compound	space group	system	method	remark	result	observed
HfO2	Pca21	-	r2SCAN	-	unit-cell parameter a 5.222 Å; lattice parameter b 5.008 Å; cell parameter along the c axis 5.037 Å; calculated density 10.61 g/cm³; mean nearest-neighbour distance 2.053 Å; shortest interatomic distance d_min 2.025 Å	HfO2 (tetragonal, P42/nmc): density 10010 kg/m³
fcc ScH2	-	(110) facet, 10.0 Å thick film	LDA	-	calculated bandgap energy 0.00 eV	-
BiSbSe2Te	R3m, #160	-	PBE+D3(BJ)	-	CBM effective mass 0.12 m_e	-
Fe2SnGe	P-6m2, #187	-	LAK	-	net spin moment 1.18 μB per atom	-
NaCd	Pmmn, #59	(010) facet, 13.1 Å thick film	PBEsol	-	mean nearest-neighbour distance 3.076 Å; extent of the slab's atomic coordinates along the surface normal 12.00 Å; shortest interatomic distance d_min 3.006 Å	-
GeBiSbTe4	R3m	sheet, 1 layer	LDA	-	ΔHf -0.08 eV/atom	-
Ti3CN2	P-3m1, #164	-	GFN1-xTB (tight binding)	-	arithmetic mean of the Voigt and Reuss shear moduli 113.8 GPa; VRH Young's modulus 295.9 GPa; C11 403.5 GPa; C12 169.1 GPa; C13 166.8 GPa; C33 403.8 GPa	-
hexagonal Mn3Ga	-	(0001) facet, 4.2 Å thick film	PBEsol	doubtful: the cells may be in different spin or electronic states, so their differences needn't come from the stated change	electronic DOS in a window of about ±0.2 eV centered on the Fermi energy 1.472 states/eV per atom	-
B19 WIr	-	(100) facet, 11.1 Å thick film	PBEsol	-	workfunction 5.15 eV	-
half-Heusler YPtSb	-	-	HSE06	-	calculated bandgap energy 0.81 eV	band gap 0.16 eV (high-temperature resistivity)
Mg2AgCuAs2	P-4m2, #115	(001) facet, 13.3 Å thick film	vdW-DF2	doubtful: it includes the strain energy of another functional's geometry	surface energy γ 0.41 J m-2	-
tetragonal LaOCl	P4/nmm, #129	(100) facet, 12.4 Å thick film	PET-OMat-S (machine-learned potential)	-	surface energy γ 0.59 J m-2	-
ZrSnS2Se2	-	atomically thin sheet	PBE	doubtful	electronic DOS in a window of about ±0.4 eV centered on the Fermi energy 0.153 states/eV per atom	-
Fe2P-type Pd2Si	-	-	PW91	-	electronic DOS in a window of about ±0.4 eV centered on the Fermi energy 0.206 states/eV per atom	-
PdNiZn2	Pmmm, #47	-	PBE	-	unit-cell parameter a 2.829 Å; lattice parameter b 3.324 Å; cell parameter along the c axis 5.650 Å; calculated density 9.248 g/cm³; mean nearest-neighbour distance 2.576 Å; shortest interatomic distance d_min 2.552 Å	-
WMoSSe3	Pmn21	V substituting for Mo, 1 in 4	rVV10	doubtful	net spin magnetization integrated over the cell 0.234 Bohr magnetons; largest atomic spin magnetic moment 0.115 Bohr magnetons	-
Sn3SSeTe	P3m1, #156	-	HSE06	-	calculated largest energy gap near the Fermi level 0.392 eV; calculated gap between the highest occupied and lowest unoccupied levels 0.392 eV	-
InGaS2	P-6m2, #187	neutral Ga on the In site, 32-atom simulation cell	PBE+D3(BJ)	-	avg. 1NN radial relaxation around the defect (+ outward, − inward) -0.133 Å; largest host-atom relaxation distance 0.193 Å	-
In3GaN3As	P3m1, #156	neutral Ga-site vacancy, 32-atom simulation cell	r2SCAN	-	avg. 1NN radial relaxation around the defect (+ outward, − inward) 0.292 Å; largest host-atom relaxation distance 0.626 Å	-
PtCu2Al2	C2/m	-	PET-OMat-S (machine-learned potential)	-	arithmetic mean of the Voigt and Reuss shear moduli 47.31 GPa; VRH Young's modulus 128.2 GPa; Voigt-Reuss-Hill Poisson ratio ν_VRH 0.354; longitudinal wave velocity of the polycrystalline aggregate 4.779 km/s; polycrystalline transverse sound velocity 2.270 km/s; θD from the mean sound velocity 318.5 K	-
TiMoS2Se2	P3m1, #156	Bi at the Ti position, substituted fraction x = 1/4	r2SCAN	-	electronic DOS in a window of about ±0.4 eV centered on the Fermi energy 0.272 states/eV per atom	-
delafossite PdCoO2	-	N at the O position, substituted fraction x = 1/14	PBE	doubtful	electronic DOS in a window of about ±0.4 eV centered on the Fermi energy 0.430 states/eV per atom	-
MgPbO2	P4mm, #99	atomically thin sheet, thickness of 4 layers	LDA	doubtful	ionization energy 4.26 eV	-
AgCu2Sn	Pmn21	-	r2SCAN	-	electronic DOS in a window of about ±0.2 eV centered on the Fermi energy 0.271 states/eV per atom	-